Computed values

| crystal | space group | case | theory | remark | result | experimental value |
|---|---|---|---|---|---|---|
| B2 CuPd | #221 | - | r²SCAN | - | c44 98.95 GPa; direction-averaged Drude plasma frequency 5.991 eV; bulk resistivity × MFP, directional mean 9.662 10⁻¹⁶ Ω m²; Poisson's ratio (Hill) 0.367 | - |
| B2 ScPt | Pm-3m | - | GGA-PBEsol | - | c44 58.77 GPa; Poisson's ratio (Hill) 0.365; longitudinal acoustic velocity (polycrystalline average) 4.282 km s⁻¹; polycrystalline transverse sound velocity 1.974 km s⁻¹; elastic Debye temperature θD 255.6 K | Debye temperature 227 K (CsCl type, calorimetric, extrapolated to 0 K) |
| wurtzite CuI | #186 | - | PET-OMAD-S (machine-learned potential) | - | c44 13.25 GPa; Poisson's ratio (Hill) 0.354; longitudinal acoustic velocity (polycrystalline average) 3.405 km s⁻¹; polycrystalline transverse sound velocity 1.617 km s⁻¹; elastic Debye temperature θD 181.8 K | CuI (F-43m): Debye temperature 165 K (from elastic constants, from the elastic constants measured by Hanson et al.); CuI (zincblende, F-43m): longitudinal speed of sound 2.797 km/s (single crystal, 300 K, Hill average of single-crystal constants, ultrasonic pulse) |
| VGeSi | P4/nmm | - | PET-OMat-S (machine-learned potential) | - | c44 149.4 GPa; Poisson's ratio (Hill) 0.225 | - |
| delafossite YCuO2 | #166 | - | GGA-PBEsol | doubtful: it relaxed to a cell whose proportions differ from the given one's by over 8% | c44 13.71 GPa; largest normal-mode wavenumber at the simulation cell's Brillouin-zone center 678.3 1/cm; Poisson's ratio (Hill) 0.375 | - |
| GaAl2P2Sb | I-4m2 | - | PET-OMat-S+D3(BJ) (machine-learned potential) | - | c44 45.61 GPa; Poisson's ratio (Hill) 0.280; empirical Vickers hardness estimate 5.518 GPa; longitudinal acoustic velocity (polycrystalline average) 5.678 km s⁻¹; polycrystalline transverse sound velocity 3.138 km s⁻¹; elastic Debye temperature θD 366.4 K | - |
| fcc Ag | - | - | BLYP | - | c44 25.00 GPa; direction-averaged Drude plasma frequency 8.803 eV; bulk resistivity × MFP, directional mean 9.035 10⁻¹⁶ Ω m²; Poisson's ratio (Hill) 0.384; longitudinal acoustic velocity (polycrystalline average) 3.139 km s⁻¹; polycrystalline transverse sound velocity 1.364 km s⁻¹ | C44 46.1 GPa (single crystal), plasma energy 9.1 eV (Drude, interband term separate), Poisson's ratio 0.38 (bulk), longitudinal speed of sound 3.6 km/s (approximate), transverse speed of sound 1.61 km/s (isotropic) |
| YRu2Ge2 | I4/mmm | - | PET-OMAD-S (machine-learned potential) | - | c44 53.94 GPa; Poisson's ratio (Hill) 0.318; longitudinal acoustic velocity (polycrystalline average) 5.015 km s⁻¹; polycrystalline transverse sound velocity 2.591 km s⁻¹; elastic Debye temperature θD 334.1 K | - |
| chalcopyrite CuGaTe2 | I-42d | - | PET-OMAD-S (machine-learned potential) | - | c44 30.81 GPa; Poisson's ratio (Hill) 0.315; longitudinal acoustic velocity (polycrystalline average) 3.724 km s⁻¹; polycrystalline transverse sound velocity 1.935 km s⁻¹; elastic Debye temperature θD 215.1 K | longitudinal speed of sound 3.98 km/s (roughly, by ultrasonic pulses), transverse speed of sound 2.12 km/s (by ultrasonic pulses), Debye temperature 229 K (from elastic constants, from speeds of sound) |
| Hg2SSe | P3m1 | - | PET-OMAD-S (machine-learned potential) | - | c44 11.99 GPa; Poisson's ratio (Hill) 0.382; longitudinal acoustic velocity (polycrystalline average) 3.021 km s⁻¹; polycrystalline transverse sound velocity 1.322 km s⁻¹; elastic Debye temperature θD 148.1 K | - |
| hexagonal-diamond Ge | #194 | under 3 GPa | PET-OMAD-S (machine-learned potential) | - | c44 36.10 GPa; Poisson's ratio (Hill) 0.273; longitudinal acoustic velocity (polycrystalline average) 4.955 km s⁻¹; polycrystalline transverse sound velocity 2.770 km s⁻¹; elastic Debye temperature θD 328.3 K | Ge (Fd-3m) at ambient pressure: longitudinal speed of sound 5400 m/s, Debye temperature 374 K; Ge (cubic, Fd-3m) at ambient pressure: transverse speed of sound 3.2 km/s; Ge (diamond, Fd-3m) at ambient pressure: Poisson's ratio 0.26 (300 K) |
| AgCd | #221 | - | GGA-PBEsol | - | c44 57.50 GPa; direction-averaged Drude plasma frequency 9.235 eV; bulk resistivity × MFP, directional mean 8.879 10⁻¹⁶ Ω m²; Poisson's ratio (Hill) 0.404 | - |
| Cu2As | #129 | - | PET-OMAD-S (machine-learned potential) | - | c44 19.73 GPa; Poisson's ratio (Hill) 0.387; longitudinal acoustic velocity (polycrystalline average) 4.345 km s⁻¹; polycrystalline transverse sound velocity 1.865 km s⁻¹; elastic Debye temperature θD 261.9 K | - |
| Rb2PdC2 | P-3m1 | - | GGA-PBEsol | - | c44 4.99 GPa; Poisson's ratio (Hill) 0.314 | - |
| TaRhAl2 | #123 | - | PET-OMat-S (machine-learned potential) | - | c44 92.02 GPa; Poisson's ratio (Hill) 0.326; longitudinal acoustic velocity (polycrystalline average) 5.323 km s⁻¹; polycrystalline transverse sound velocity 2.705 km s⁻¹; elastic Debye temperature θD 362.9 K | - |
| Ni3Pb2O2 | #166 | - | PET-OMAD-S (machine-learned potential) | - | c44 41.34 GPa; Poisson's ratio (Hill) 0.276; longitudinal acoustic velocity (polycrystalline average) 3.475 km s⁻¹; polycrystalline transverse sound velocity 1.932 km s⁻¹; elastic Debye temperature θD 256.7 K | - |
| WGeTa | I4mm | - | SevenNet-l3i5 (machine-learned potential) | - | c44 96.29 GPa; Poisson's ratio (Hill) 0.379; longitudinal acoustic velocity (polycrystalline average) 4.662 km s⁻¹; polycrystalline transverse sound velocity 2.060 km s⁻¹; elastic Debye temperature θD 272.3 K | - |
| Sr2Bi | I4/mmm | - | GGA-PBEsol | - | c44 17.00 GPa; Poisson's ratio (Hill) 0.209; longitudinal acoustic velocity (polycrystalline average) 3.092 km s⁻¹; polycrystalline transverse sound velocity 1.876 km s⁻¹; elastic Debye temperature θD 183.7 K | - |
| CaCu2Si2 | #139 | - | PET-OMAD-S (machine-learned potential) | - | c44 70.77 GPa; Poisson's ratio (Hill) 0.240; longitudinal acoustic velocity (polycrystalline average) 6.114 km s⁻¹; polycrystalline transverse sound velocity 3.577 km s⁻¹; elastic Debye temperature θD 471.5 K | - |
| MoZrTiN3 | #107 | - | PET-OMAD-S (machine-learned potential) | - | c44 38.65 GPa; Poisson's ratio (Hill) 0.336; longitudinal acoustic velocity (polycrystalline average) 7.059 km s⁻¹; polycrystalline transverse sound velocity 3.510 km s⁻¹; elastic Debye temperature θD 537.2 K | - |
| TiNb2C3 | #164 | - | PET-MAD-S 1.6 (machine-learned potential) | - | c44 193.6 GPa; Poisson's ratio (Hill) 0.223; longitudinal acoustic velocity (polycrystalline average) 8.186 km s⁻¹; polycrystalline transverse sound velocity 4.888 km s⁻¹; elastic Debye temperature θD 725.9 K | - |
| ordered Al0.25Sc0.25In0.5N | #166 | - | PET-OMAD-S (machine-learned potential) | - | c44 95.00 GPa; Poisson's ratio (Hill) 0.270; longitudinal acoustic velocity (polycrystalline average) 7.184 km s⁻¹; polycrystalline transverse sound velocity 4.033 km s⁻¹; elastic Debye temperature θD 598.4 K | - |
| Hf2NbCN2 | #156 | - | PET-OMat-S (machine-learned potential) | - | c44 173.6 GPa; Poisson's ratio (Hill) 0.259; longitudinal acoustic velocity (polycrystalline average) 6.192 km s⁻¹; polycrystalline transverse sound velocity 3.533 km s⁻¹; elastic Debye temperature θD 514.9 K | - |
| TiAgGa2 | #123 | - | PET-OMAD-S (machine-learned potential) | - | c44 52.72 GPa; Poisson's ratio (Hill) 0.325; longitudinal acoustic velocity (polycrystalline average) 4.550 km s⁻¹; polycrystalline transverse sound velocity 2.317 km s⁻¹; elastic Debye temperature θD 309.6 K | - |
| TiTa2VC4 | P4/mmm | - | MACE-MPA-0 (machine-learned potential) | - | c44 180.7 GPa; Poisson's ratio (Hill) 0.232; longitudinal acoustic velocity (polycrystalline average) 7.793 km s⁻¹; polycrystalline transverse sound velocity 4.602 km s⁻¹; elastic Debye temperature θD 695.2 K | - |
| AlBAs2 | #160 | -1.5% isotropic strain within the (0001) plane | GGA-PBEsol | - | c44 50.58 GPa; strain energy per atom 5.149 meV per atom; mean in-plane stress σ∥ (positive = tensile) -3.068 GPa; Poisson's ratio (Hill) 0.241; longitudinal acoustic velocity (polycrystalline average) 6.438 km s⁻¹; polycrystalline transverse sound velocity 3.761 km s⁻¹ | - |
| CuWAl6 | #123 | - | SevenNet-l3i5 (machine-learned potential) | - | c44 22.17 GPa; Poisson's ratio (Hill) 0.397; longitudinal acoustic velocity (polycrystalline average) 5.220 km s⁻¹; polycrystalline transverse sound velocity 2.160 km s⁻¹; elastic Debye temperature θD 296.8 K | - |
| ZrRuPtSi2 | #119 | - | SevenNet-0 (machine-learned potential) | - | c44 4.81 GPa; Poisson's ratio (Hill) 0.454 | - |
| HfVNb2N4 | #187 | - | PET-MAD-S 1.6 (machine-learned potential) | - | c44 154.8 GPa; Poisson's ratio (Hill) 0.220; longitudinal acoustic velocity (polycrystalline average) 7.265 km s⁻¹; polycrystalline transverse sound velocity 4.351 km s⁻¹; elastic Debye temperature θD 657.5 K | - |
| Hf2ZrNbN4 | #119 | - | SevenNet-l3i5 (machine-learned potential) | - | c44 73.92 GPa; Poisson's ratio (Hill) 0.331; longitudinal acoustic velocity (polycrystalline average) 6.211 km s⁻¹; polycrystalline transverse sound velocity 3.120 km s⁻¹; elastic Debye temperature θD 459.3 K | - |
| Pb3CdS4 | R-3m | - | PET-OMAD-S (machine-learned potential) | - | c44 34.56 GPa; Poisson's ratio (Hill) 0.325; longitudinal acoustic velocity (polycrystalline average) 3.497 km s⁻¹; polycrystalline transverse sound velocity 1.779 km s⁻¹; elastic Debye temperature θD 205.5 K | - |
| ScGaPAs | #160 | cell parameters taken from InGaPAs | PET-OMAD-S (machine-learned potential) | - | c44 4.39 GPa; Poisson's ratio (Hill) 0.421 | - |